Calculated properties

Task: estimate the B3LYP result for orthorhombic CdHg<sub>2</sub>Te<sub>3</sub> in Imm2.
Answer: calculated smallest direct gap 0.773 eV

Task: estimate the DFT (PBE) result for rhombohedral SnPb<sub>4</sub>STe<sub>4</sub> in R3m.
Answer: calculated electronic band gap 0.5 eV

Task: estimate the rev-vdW-DF2 result for trigonal Mo<sub>2</sub>TeSe in P3m1.
Answer: electronic density of states near the Fermi level (within about 0.4 eV) 0.690 states/eV per atom

Task: estimate the rev-vdW-DF2 result for PtTe in R-3m (+1% biaxial strain in the (0001) plane).
Answer: electronic density of states near the Fermi level (within about 0.2 eV) 0.494 states/eV per atom, average Fermi velocity 7.662 10⁵ m/s, strain energy 2.191 meV atom⁻¹ and average in-plane stress (tensile positive) 1.466 GPa

Q: What does DFT (PBEsol) give for cinnabar-type mercury selenide (+4.5% equibiaxial strain in (10-10)) (remark: doubtful)?
A: The mean clamped-ion dielectric constant is 12.17 and the isotropically averaged refractive index n(λ → ∞) is 3.489.
In experiments on unstrained HgSe (F-43m), the refractive index is 3.46 (at 589 nm). In experiments on unstrained HgSe (zincblende, F-43m), the electronic permittivity is 15.9.

Task: estimate the DFT (PBE) result for orthorhombic Ag<sub>3</sub>Sb in Pmm2 (under biaxial strain of +2% in the (100) plane, other dimensions fixed) (remark: doubtful).
Answer: average Fermi velocity 8.120 10⁵ m/s and strain energy 7.981 meV atom⁻¹

Task: estimate the PW91 result for ZrSSe in P3m1.
Answer: calculated electronic band gap 0.4 eV
Experimentally, ZrSSe (alloy, P-3m1) has a band gap of 1.32 eV (optical absorption).

Task: estimate the DFT (PBEsol) result for rhombohedral CdMgC<sub>2</sub>S<sub>6</sub> in R-3 (+1% equibiaxial strain in (0001)).
Answer: electron band mass 0.50 mₑ

Task: estimate the GLLB-SC result for hexagonal MoSSe in P-6m2 (under +1.8% shear between [1-100] and [11-20]).
Answer: calculated smallest direct gap 1.107 eV

Q: What does DFT (PBE) give for orthorhombic Zr<sub>2</sub>Ni<sub>2</sub>ZnGe in Amm2 (+2% [010] uniaxial strain, lateral dimensions fixed)?
A: The electronic density of states near the Fermi level (within about 0.4 eV) is 0.984 states/eV per atom, the spin polarization P close to the Fermi level is 8.69 %, the largest single-site spin moment (m<sub>max</sub>) is 0.351 μB, the strain energy is 3.962 meV atom⁻¹ and the axial stress under uniaxial loading (tensile positive) is 4.122 GPa.

Task: estimate the mBJ result for monoclinic GaInO<sub>3</sub> in Cm.
Answer: calculated smallest direct gap 3.276 eV
Measurements on GaInO3 (β-Ga2O3 type, C2/m) find a band gap of 3.3 eV (approximate).

Task: estimate the DFT-LDA result for trigonal NbSi<sub>2</sub>C<sub>3</sub> in P3m1 (remark: doubtful: the average over energy may be far from the value at the Fermi level itself, and can even change the other way).
Answer: electronic density of states near the Fermi level (within about 0.4 eV) 0.308 states/eV per atom

Task: estimate the DFT (PBEsol) result for Cs3BrI2 in I4/mmm.
Answer: calculated electronic band gap 3.9 eV

Task: estimate the EAM (force field) result for orthorhombic FePtNi<sub>2</sub> in Pmma (uniaxially strained by -1.2% along [100]).
Answer: strain energy 0.788 meV atom⁻¹ and axial stress under uniaxial loading (tensile positive) -1.878 GPa

Task: estimate the r2SCAN meta-GGA result for monoclinic Ta<sub>5</sub>NbRu<sub>6</sub> in C2/m (at 4 gigapascals).
Answer: maximum first-shell bond length around ruthenium 3.218 Å and ΔV/V -1.500 %

Q: What does DFT (PBE) give for Cd3CuSn2O8 in Pm (remark: doubtful: it includes the strain energy of another functional's geometry)?
A: The ΔH<sub>f</sub> is -1.1 eV/atom.

Task: estimate the SevenNet-l3i5 (machine-learned potential) result for PtMo2ReS8 in P3m1 (remark: doubtful: it includes the strain energy of another functional's geometry).
Answer: ΔH<sub>f</sub> -0.4 eV/atom

Q: What does DFT (PBE) give for rock-salt lithium hydride (remark: without LO-TO splitting)?
A: The highest Γ-point phonon frequency is 591 cm⁻¹.
When it is measured, the highest zone-centre phonon is 592 cm⁻¹ (zone-centre TO phonon).

Q: What does SevenNet-0 (machine-learned potential) give for Sn2GeSiO8 in I-4?
A: The elastic constant C<sub>44</sub> is 25.53 GPa, the VRH Poisson's ratio is 0.389, the polycrystalline P-wave velocity is 6.206 km s⁻¹, the aggregate shear-wave velocity V<sub>S</sub> is 2.648 km s⁻¹ and the Debye temperature Θ<sub>D</sub> from the average sound velocity is 407.3 K.

Task: estimate the DFT (PBEsol) result for cubic perovskite BiAlO<sub>3</sub> (at 6 gigapascals) (remark: without LO-TO splitting).
Answer: highest Γ-point phonon frequency 744 cm⁻¹

Q: What does MACE-MPA-0+D3(BJ) (machine-learned potential) give for 2H-SnS2 in P-3m1?
A: The G<sub>VRH</sub> is 25.99 GPa, the E<sub>VRH</sub> is 64.70 GPa, the elastic constant C<sub>11</sub> is 141.6 GPa, the elastic constant C<sub>12</sub> is 47.93 GPa, the elastic constant C<sub>13</sub> is 12.91 GPa and the elastic constant C<sub>33</sub> is 38.41 GPa.
In the lab, SnS2 (P-3m1) shows a C33 of 39 GPa (2H (also labelled 1T), trigonal berndtite, single crystal, 295 K, rho*v_L^2 from time-domain Brillouin scattering velocity).

Task: estimate the DFT (PBE) result for rhombohedral Li<sub>8</sub>VO<sub>6</sub> in R-3 (+2.25% equibiaxial strain in (0001)).
Answer: net spin moment 0.1 μ_B/atom

Q: What does DFT (PBE) give for monoclinic Al<sub>2</sub>PAs in Cm (remark: doubtful)?
A: The electron band mass is 0.33 mₑ.

Task: estimate the PBEsol+D3 result for beta-silicon nitride (initialized in the P63/m phase).
Answer: volume 10 Å^3/atom
Experimentally, it has a volume of 10.39 Å³/atom (200 K, diffraction).